Simulation summary

Q: What does r²SCAN give for Ba3Mn2O8 (R-3m)?
A: The volume per atom is 15.6 Å³ per atom.
In experiments on it, the volume is 15.53 Å³/atom (295 K, diffraction).

Q: What does the study of adsorption in HSE06 (starting from r2SCAN's structures) give for the (010) surface of BaNb2O6 (Pbam)?
A: The adsorption energy E_ads of OH calculated with the HSE06 hybrid functional is 2.11 eV.